Simulation summary

LiCaN in Pnma
functional: GW (G0W0 from PBE)
theoretical minimum direct band gap: 2.095 eV

Sn$_3$S$_5$Se, freestanding sheet
functional: PBEsol
mean NN distance: 2.582 Å
thickness between the outermost atoms: 3.125 Å
lattice parameter a: 3.673 Å
lattice parameter b: 19.07 Å
Sn-site bond length averaged over the 6 nearest neighbours: 2.593 Å

MgAgAs-type ScAuSn
functional: PBE
remark: without LO-TO splitting
maximum zone-center phonon frequency (no LO-TO splitting): 194 cm-1

zirconium diselenide in Pca2$_1$
functional: PET-OMat-S+D3(BJ) (machine-learned potential)
volume: 22.6 Å^3/atom

Ag$_2$Cu$_3$NiSn$_2$ in Amm2, +2% (001) biaxial strain, out-of-plane dimension fixed
functional: PBEsol
remark: doubtful
total energy per atom referenced to zero strain: 9.524 meV atom⁻¹

copper aluminum telluride, freestanding sheet, ε$_{yy}$ = +6%, other strain components zero, y in-plane and ⊥ shortest lattice vector
functional: PW91
E$_{vac}$ − E$_{CBM}$: 4.21 eV

RuCoNi$_2$Si$_8$ in P2/m, -2% equibiaxial strain in (001)
functional: PET-OMat-S (machine-learned potential)
total energy per atom referenced to zero strain: 4.992 meV atom⁻¹
mean in-plane stress σ$_∥$ (positive = tensile): -2.702 GPa

ZrHfCu$_2$ in Pmma, pressure: 16 GPa
functional: PBE+SOC
remark: doubtful: the k-mesh, or the interpolation on it, may be too coarse
DOS at E$_F$: 0.836 states/eV per atom

CuSn$_3$O$_4$ in P4mm, pressure: 3 GPa
functional: PBE
theoretical band gap: 0.00 eV

PbGaSnH in P3m1
functional: PBE
remark: without LO-TO splitting
maximum zone-center phonon frequency (no LO-TO splitting): 1243 cm-1

cadmium(II) chloride in R-3m, +3% (0001) biaxial strain, out-of-plane dimension fixed
functional: HSE06@PBE
theoretical minimum direct band gap: 4.657 eV
observed: unstrained CdCl2 (R-3m): band gap 6.4 eV (single crystal, near-normal-incidence reflectance)

HfVMoSi$_6$ in P2
functional: PBE
volume: 14.2 Å^3/atom

Ni$_2$GeSi in Pmn2$_1$, uniaxial [100] strain of -2%
functional: PBE
lattice parameter a: 3.324 Å
lattice parameter b: 5.391 Å
c-axis length: 5.778 Å
mass density: 6.997 g/cc
mean NN distance: 2.325 Å
d$_{min}$(Ge–first shell): 2.371 Å

Ga$_2$AlAs$_3$ in Cm, [100] axis strained by -1.5%, remaining dimensions unchanged
functional: HSE06@PBE
theoretical minimum direct band gap: 1.207 eV

In2AlAs3 in I-4m2
functional: PBEsol
volume: 26.3 Å^3/atom

BaCdAsF in P4/nmm
functional: PBEsol
volume: 22.6 Å^3/atom

Hf2ZrTiO8 in Pmm2, +2% biaxial strain in the (001) plane, other dimensions held
functional: MACE-MPA-0 (machine-learned potential)
total energy per atom referenced to zero strain: 11.96 meV atom⁻¹
mean in-plane stress σ$_∥$ (positive = tensile): 4.519 GPa

Sr2SnNbO6 in Pmm2
functional: SevenNet-0 (machine-learned potential)
remark: doubtful
bulk modulus K: 140 GPa

Al$_2$Cu in P-3m1
functional: PBEsol
remark: without LO-TO splitting
maximum zone-center phonon frequency (no LO-TO splitting): 347 cm-1

lanthanum tantalate in P2/c, [001]–[010] shear strain: +6.75%
functional: PBE
mean NN distance: 2.016 Å
d$_{min}$(Ta–first shell): 1.884 Å
longest Ta bond length in the first coordination shell: 2.287 Å

CoNi3Si8 in Cmmm, +3% biaxial strain in the (001) plane, other dimensions held
functional: GFN1-xTB (tight binding)
total energy per atom referenced to zero strain: 16.86 meV atom⁻¹
mean in-plane stress σ$_∥$ (positive = tensile): 5.694 GPa

Ca$_5$Ni$_{17}$Ge$_8$ in Amm2
functional: PBE
total magnetic moment per atom: 0.00 μ_B/atom

Bi5SbSe2Te7 in P3m1
functional: rVV10
remark: without LO-TO splitting
maximum zone-center phonon frequency (no LO-TO splitting): 155 cm-1

Al3Cu2 in P-3m1
functional: PBEsol
volume: 14.5 Å^3/atom

antifluorite lithia, pressure: 4.5 GPa
functional: r²SCAN
volume: 7.6 Å^3/atom
observed: Li2O (Fm-3m) at ambient pressure: volume 8.26 Å³/atom (diffraction)

NiAs-type PtBi in P63/mmc
functional: PBE
volume: 23.9 Å^3/atom
observed: volume 22.13 Å³/atom (diffraction)

CrNbC$_2$ in P4/mmm
functional: revPBE
bulk modulus K: 247 GPa

Sc3GaN4 in R-3m
functional: PBE
remark: doubtful: it includes the strain energy of another functional's geometry
ΔE$_f$: -1.43 eV atom⁻¹

GeSi$_2$ in C2/m
functional: GFN1-xTB (tight binding)
volume: 22.7 Å^3/atom

Fe2Co3Pt3 in P-4m2
functional: EAM (force field)
volume: 12.4 Å^3/atom

AgBi2Au in Cmmm, on the lattice of AgIn2Au
functional: LDA
mean NN distance: 2.774 Å
Bi-site bond length averaged over the 10 nearest neighbours: 3.002 Å

CoIr$_3$Ni$_2$Si$_3$ in I-4m2
functional: LDA
remark: doubtful: it includes the strain energy of another functional's geometry
ΔE$_f$: -0.02 eV atom⁻¹